{"formula": "ZrHgSe2", "sg": "R-3m, #166", "xc": "DFT (PBEsol)", "elastic constant C44 [GPa]": 7.43, "Poisson's ratio (Hill average)": 0.220, "longitudinal speed of sound in a polycrystal [km/s]": 2.473, "transverse speed of sound in a polycrystal [km/s]": 1.482, "elastic Debye temperature [K]": 166.2}
{"formula": "half-Heusler TiPdSn", "sg": "F-43m", "xc": "DFT (PBEsol)", "Poisson's ratio (Hill average)": 0.326, "longitudinal speed of sound in a polycrystal [km/s]": 5.091, "transverse speed of sound in a polycrystal [km/s]": 2.589, "elastic Debye temperature [K]": 322.6}
{"formula": "LaYCN2O2", "sg": "P3m1, #156", "xc": "TASK", "calculated band gap [eV]": 5.33}
{"formula": "ScAuO2", "sg": "P63/mmc, #194", "case": "ε_biax = -0.5% in the (0001) plane", "xc": "AM05", "electron effective mass [electron masses]": 0.58}
{"formula": "In4Sn", "sg": "C2/m, #12", "xc": "r2SCAN+SOC", "calculated band gap [eV]": 0.00}
{"formula": "Sc2NiAs", "sg": "Amm2", "case": "-1% biaxial strain in the (001) plane", "xc": "hybrid DFT (HSE06)", "volume [Å³ per atom]": 17.4}
{"formula": "SrZn2P2", "sg": "I4/mmm", "xc": "PET-OMat-S (machine-learned potential)", "volume [Å³ per atom]": 20.3}
{"formula": "CdCN2", "sg": "R-3m", "case": "+4.5% shear strain between [0001] and [11-20]", "xc": "DFT (PBEsol)", "lowest optical phonon at the zone centre (negative if imaginary) [cm⁻¹]": 182.1}
{"formula": "SnB2TiS6", "sg": "R-3", "case": "-0.5% biaxial strain in the (0001) plane", "xc": "DFT (r2SCAN)", "volume [Å³ per atom]": 20.1}
{"formula": "LiAg2NbSe3S", "sg": "Cm", "xc": "hybrid DFT (HSE06)", "mean distance from Se to its 4 nearest neighbours [Å]": 2.588, "mean distance from S to its 4 nearest neighbours [Å]": 2.466}
{"formula": "CaCu2Al3", "sg": "P6/mmm, #191", "xc": "DFT (PBEsol)", "resistivity times mean free path, ρλ (in the basal plane) [10⁻¹⁶ Ω m²]": 14.28, "resistivity times mean free path, ρλ (along c) [10⁻¹⁶ Ω m²]": 14.79, "Poisson's ratio (Hill average)": 0.207, "longitudinal speed of sound in a polycrystal [km/s]": 6.503, "transverse speed of sound in a polycrystal [km/s]": 3.952, "elastic Debye temperature [K]": 508.3}
{"formula": "ordered Ba0.5Ca0.5Au2Si2", "sg": "Cmmm, #65", "xc": "DFT (PBEsol)", "volume [Å³ per atom]": 19.6}
{"formula": "ordered Hf0.5Zr2.5N", "sg": "C2, #5", "xc": "DFT (r2SCAN)", "density [g/cm³]": 7.575, "mean distance to the nearest neighbour [Å]": 2.253, "lattice constant a [Å]": 9.749, "lattice constant b [Å]": 5.666, "lattice constant c [Å]": 5.259, "β of the conventional cell [°]": 90.47}
{"formula": "TiW2MoS2Se6", "sg": "Pmm2, #25", "xc": "DFT-LDA", "density of states within about 0.4 eV of the Fermi level [states/eV per atom]": 0.370}
{"formula": "Ba3Sn2O7", "sg": "Cmmm, #65", "case": "+2% biaxial strain in (001), no Poisson relaxation", "xc": "DFT (r2SCAN)", "calculated smallest direct gap [eV]": 2.493}
{"formula": "ordered InP0.4As0.6", "sg": "I-4m2, #119", "xc": "DFT (PBEsol)", "lowest optical phonon at the zone centre (negative if imaginary) [cm⁻¹]": 43.20, "mean lattice thermal conductivity at 300 K [W/(m K)]": 19.43, "lattice thermal conductivity across the c axis at 300 K [W/(m K)]": 21.95, "mean lattice thermal conductivity at 300 K with a single isotope of each element [W/(m K)]": 19.46}
{"formula": "RbNa2OCl", "sg": "P4/mbm, #127", "xc": "DFT-LDA", "formation energy [eV per atom]": -1.58}
{"formula": "ordered In0.5Ga0.25Al0.25Sb0.5P0.5", "sg": "P1, #1", "xc": "DFT (r2SCAN)", "lattice constant a [Å]": 6.028, "lattice constant b [Å]": 6.030, "lattice constant c [Å]": 7.267, "density [g/cm³]": 4.853, "mean distance to the nearest neighbour [Å]": 2.500}
{"formula": "MnPtNi4", "sg": "Cmmm, #65", "case": "+1.5% [100] uniaxial strain, lateral dimensions fixed", "xc": "DFT (r2SCAN)", "remark": "without LO-TO splitting", "highest zone-center phonon [cm⁻¹]": 258}
{"formula": "KAuSe2", "sg": "P4/mbm, #127", "xc": "DFT (r2SCAN)", "formation energy [eV per atom]": -0.71}
{"formula": "WCu2Ni", "sg": "P4/mmm, #123", "xc": "DFT (r2SCAN)", "formation energy [eV per atom]": 0.48}
{"formula": "HRhS2", "sg": "Pmn21, #31", "xc": "DD-RSH-CAM", "calculated band gap [eV]": 1.51}
{"formula": "ordered Hf0.75Zr0.25S2", "sg": "C2/m, #12", "xc": "DFT (r2SCAN)", "volume [Å³ per atom]": 22.3}
{"formula": "HfNb2CN2", "sg": "Immm", "xc": "DFT (r2SCAN)", "density of states within about 0.2 eV of the Fermi level [states/eV per atom]": 0.364, "Drude plasma energy (mean over directions) [eV]": 6.223, "resistivity times mean free path, ρλ (mean over directions) [10⁻¹⁶ Ω m²]": 9.367}
{"formula": "HgGaAlTe2Se2", "sg": "C2, #5", "xc": "PET-OMAD-S+D3(BJ) (machine-learned potential)", "shear modulus (Hill average) [GPa]": 19.12, "Young's modulus (Hill average) [GPa]": 49.28, "highest zone-centre vibration of the computed cell [cm⁻¹]": 362.4, "energy of mixing from HgGaAlTe4 and HgGaAlSe4 in the I-4 structure [meV/atom]": 7.830, "Poisson's ratio (Hill average)": 0.289, "longitudinal speed of sound in a polycrystal [km/s]": 3.213}
{"formula": "ZnInAsSe", "sg": "R3m", "xc": "PBEsol+D3", "remark": "without LO-TO splitting", "highest zone-center phonon [cm⁻¹]": 247}
{"formula": "VRuRhPt", "sg": "Pmmm", "xc": "r2SCAN-L", "volume [Å³ per atom]": 14.0}
{"formula": "BiSbTe2I2", "sg": "Pm", "xc": "optB88-vdW", "formation energy [eV per atom]": -0.49}
{"formula": "RbK4AuAs2", "sg": "R-3m, #166", "case": "at the lattice parameters of RbK4AuSb2", "xc": "HISS", "calculated smallest direct gap [eV]": 1.218}
{"formula": "beta-cristobalite-type GeO2", "sg": "I-42d", "xc": "r2SCAN-L", "volume [Å³ per atom]": 15.9, "experiment": "GeO2 (P42/mnm): volume 9.26 Å³/atom (diffraction)"}
{"formula": "ordered Ga0.5Al0.5N", "sg": "P4/mmm, #123", "case": "ε_biax = -1% in the (100) plane", "xc": "DFT (r2SCAN)", "volume [Å³ per atom]": 8.7}
{"formula": "Sr2GeO4 (strontium orthogermanate)", "sg": "I4/mmm, #139", "case": "ε_biax = +1% in the (001) plane", "xc": "DFT (r2SCAN)", "lattice constant a [Å]": 3.879, "lattice constant c [Å]": 12.30, "density [g/cm³]": 5.599, "mean distance to the nearest neighbour [Å]": 2.075, "shortest distance from Ge to its first shell of neighbours [Å]": 1.890, "longest distance from Ge to its first shell of neighbours [Å]": 1.939}